perturbation theory (r2SCAN) predicts that SnIn4Te4 (#82) (temperature: 600, bands: hse06, carriers: electrons, doping: 19) has an ε_inf specified in the AMSET settings of 10.3.

r2SCAN+rVV10 gives the (001) surface of Zn2SbAs (P212121) a surface formation energy of 0.6 J/m².

r²SCAN predicts that Al2CdMgAc (#119) has a formation energy from the elements of -0.3 eV atom⁻¹.

HSE gives Ga2MgN2 (#166) a calculated Eg (direct) of 2.75 eV, a D_calc of 5.48 g/cm³ and an E_compound − E_competing phases of 7 meV per atom.

r2SCAN+U gives the (010) face of orthorhombic WSnO4 a surface formation energy of 0.3 J/m².

r²SCAN gives Zr2OsPtSb2 (P21/m) a modulus of elasticity in shear of 56 GPa and a modulus of elasticity in tension of 149 GPa.

r²SCAN gives AlBiBa2Te2Se3 (#62) a volume of 34 Å3/atom.

r2SCAN+U predicts that Ba2CuNbO6 (Fm-3m) has a maximum on-site magnetic moment of 0.96 μ_B, a saturation magnetisation μ_0M_s of 0.00 T and an energy of the lowest non-ferromagnetic order relative to the ferromagnetic state of -95 meV per magnetic atom.

Measurements on BeTe (F-43m) find a smallest direct gap of 4.2 eV. r²SCAN gives wurtzite BeTe (#186) a calculated Eg (direct) of 3.21 eV.

r²SCAN gives the (111) surface of BaLa3LuSi3O13 (P21) (remark: perhaps lowered by a distortion) a surface formation energy of 1.2 J/m².

r²SCAN predicts that SrCa2 (Fd-3m) has a calculated band gap Eg of 0.0 eV.

r²SCAN predicts that Mo3Sc2O12 (#167) has a formation energy from the elements of -2.7 eV atom⁻¹.

r²SCAN predicts that Sc6LuSe8 (#225) has a lowest of the three principal plasma energies of 4.23 eV, an intermediate-to-maximum principal plasma frequency ratio of 1, a flat-surface solar absorptance of 51 %, a T_vis (daylight, 10 nm thick film) of 91 %, a plasmonic figure of merit −ε′/ε″ at 633 nm of 0.00 and a power reflection coefficient at 633 nm of 14 %.

r2SCAN+rVV10 gives La2Te3 (#62) a volume of 34 Å3/atom.

Measurements on ZnGeAs2 (I-42d) find a band gap of 1.16 eV (thermal gap, extrapolated to 0 K, conductivity). Measurements on ZnGeAs2 (chalcopyrite, I-42d) find a density of 5.32 g/cm³. HSE predicts that ZnGeAs2 (P-4m2) has a calculated Eg (direct) of 0.19 eV, a D_calc of 5.26 g/cm³ and an E_compound − E_competing phases of 31 meV per atom.

HSE predicts that Th6Rb12Se19 (#1) has a calculated band gap Eg of 3.1 eV.

r2SCAN, harmonic predicts that CaHfO3 (R-3) has a minimum optical phonon frequency at q = 0 (r2SCAN, imaginary given as negative) of 124 cm^-1, a highest q = 0 phonon frequency from the analytic part of the r2SCAN dynamical matrix of 666 cm^-1, a lowest wavenumber of the cell-doubling phonons calculated with r2SCAN (negative if imaginary) of 69 cm^-1, a max. imag. phonon freq. (r2SCAN, listed as negative, 0 if none) of 0 cm^-1, an upper limit of the r2SCAN phonon spectrum of 686 cm^-1 and a centre of gravity of the r²SCAN vibrational density of states of 336 cm^-1.

Boltzmann equation in PET-MAD, on a structure that the potential relaxed and DFT didn't, with O's mass set to 32 predicts that Y2O2Te (#139) (temperature: 300, grain: 20, mass of: O, mass: 32.0) has a coherence fraction κC/κL at 300 K (MLIP, BTE, one element's mass changed) of 1.14 %, a proportion of heat-carrying phonon scattering due to 4-phonon interactions at 300 K (Peierls-Boltzmann equation, machine-learning force field, one element assigned a different mass) of 12.2 %, a κ-weighted median phonon MFP at 300 K with mass substitution on one element (Boltzmann transport, ML force field) of 15.6 nm, a κL along a at 300 K (MLIP + BTE, one element's mass changed) of 14.89 W m-1 K-1, a lattice thermal conductivity along the b axis at 300 K from the Boltzmann transport equation using a machine-learning potential with the atomic mass of one element changed of 14.89 W m-1 K-1 and a κ_lat,c (300 K, BTE, ML potential, mass substitution on one element) of 4.93 W m-1 K-1.

HSE predicts that CuIn2AsS2 (I-4m2) has a calculated Eg (direct) of 0.64 eV.

r²SCAN gives LaSiAsPH (#29) a D_calc of 4.62 g/cm³, an E_compound − E_competing phases of 21 meV per atom and an atomisation energy per atom of 4.23 eV atom⁻¹.

r²SCAN predicts that the (101) surface of Sc3Os3Ge2B (Pnma) has a work function φ of 3.4 eV.

r²SCAN predicts that awaruite (Ni3Fe) has a modulus of elasticity in shear of 105 GPa and a modulus of elasticity in tension of 270 GPa.

GGA-PBEsol gives Ti2AlO4 (#227) (wavelength: 633, thickness: 10) a polarization-dependent reflectance difference (633 nm) of 0 points, an average C_abs/V of a small sphere in water (λ = 400–700 nm) of 43.3 μm² per μm³, an average C_abs/V of a small sphere in water (λ = 700–1350 nm) of 14.6 μm² per μm³ and a mean interband contribution to Im ε between 800 and 2500 nm of 16.5.

r2SCAN+rVV10 predicts that the (110) face of Bi2O3 (#61) has a surface formation energy of 0.5 J/m².

r²SCAN predicts that the (01-12) face of KBO2 (#167) has a valence band maximum below the vacuum level of 4.3 eV.

r²SCAN gives the (10-13) face of MoTiN2 (#194) a surface formation energy of 1.2 J/m².

r²SCAN predicts that antiperovskite Rb3AuO (Pm-3m) has a net magnetization of 0.0 μ_B/atom.

HSEsol gives PaTlO3 (#221) a calculated band gap Eg of 4.0 eV.

HSE gives Ca2TaNbO4F2 (Pma2) (temperature: 300) a lattice thermal conductivity along the c axis at 300 K (BTE, HSE06) of 15.13 W m-1 K-1.

As measured, MoN (P63mc) has a shear modulus of 190 GPa (ultrasonic sound velocities). r²SCAN gives MoN (Pm-3m) a modulus of elasticity in shear of 207 GPa and a modulus of elasticity in tension of 515 GPa.

Boltzmann equation in the hybrid HSE06 predicts that ordered Zr0.5Ti0.5O2 (#18) has a relative coherence contribution to the lattice thermal conductivity at 300 K (BTE, HSE06) of 20.50 %, a κL anisotropy (max/min) at 300 K from the HSE06 phonon BTE of 1.52, a smallest principal value of the HSE06 BTE lattice thermal conductivity tensor at 300 K of 2.78 W m-1 K-1, a mean ratio of phonon linewidth to phonon frequency at 300 K from the Boltzmann equation with HSE06 force constants of 4.76 % and an average lattice thermal conductivity at 300 K (HSE06) of 3.6 W m-1 K-1.

r2SCAN+rVV10 predicts that GeSb (C2/m) has a B0 of 32 GPa.